Calculated properties

InCrO3 [#62] | r2SCAN+U | highest magnetic moment on any atom: 2.41 μ_B | magnetic polarization J: 0.00 T | energetic preference for ferromagnetism over the lowest-lying alternative ordering: -16.6 meV per magnetic atom [observed: ordered moment = 2.5 μB (for Cr, at 1.5 K, by neutron diffraction, on a polycrystal)]